Simulation summary

Formula, Symmetry, Case, Theory, Volume [Å³ per atom], measured
silicon disulfide (SiS₂), "P3₂21, No. 154", at a pressure of 1.5 GPa, r2SCAN+D3(BJ)-ATM, 20.5, SiS2 (I-42d) at ambient pressure: volume 21.34 Å³/atom (diffraction)
MgZrIrCu, "F4̄3m, No. 216", -, PET-OMat-S (machine-learned potential), 16.5, -
L12-ordered Au₃Cu, -, uniaxial [111] strain of -3%, EAM (force field), 15.2, unstrained Au3Cu (Pm-3m): volume 15.58 Å³/atom (diffraction)
Rb₂TlAsO₄, "Imm2, No. 44", -, MACE-MPA-0 (machine-learned potential), 21.6, -
NiRh₂Ga₃, "P4/mmm, No. 123", -, DFT (PBEsol), 12.9, -
Hf₃Ta₅V₄, "I4mm, No. 107", -, PET-OMat-S (machine-learned potential), 17.8, -
chromium tetraboride (CrB₄), "Immm, No. 71", ε_biax = -0.8% in the (001) plane, vdW-DF3-opt1, 7.3, "unstrained CrB4 (Immm): volume 7.48 Å³/atom (293 K, diffraction)"
Be2Br3I, P1, -, SevenNet-l3i5+D3(BJ) (machine-learned potential), 27.4, -
NdIrSi₃, "I4mm, No. 107", -, DFT (PBEsol), 17.2, -
2H-tin(IV) sulfide, "P3̄m1, No. 164", ε_biax = +1.6% in the (101̄0) plane, r2SCAN+rVV10, 23.7, -
Hg₃SSe₂, "P3m1, No. 156", at a pressure of 2 GPa, Stillinger-Weber (force field), 26.2, -
CsYSTe, "R3m, No. 160", -, HSE06 hybrid DFT, 33.8, -
Ca3SnGe2Te6, P1, -, PET-MAD-S 1.6 (machine-learned potential), 31.5, -
gamma-gallium(II) selenide, "R3m, No. 160", uniaxial [11̄00] strain of +2.4%, rev-vdW-DF2, 25.3, unstrained GaSe (P63/mmc): volume 24.13 Å³/atom (diffraction)
H5NI2, Imm2, -, rVV10, 19.3, -
Li2Hg2PSb, R3m, -, DFT-LDA, 20.8, -